| Compound | Space group | Theory | Calculated band gap [eV] | lab value |
|---|---|---|---|---|
| PbSb2O6-type SrSb2O6 | P-31m | HSE06 hybrid DFT | 4.88 | band gap 5.0 eV (powder, optical) |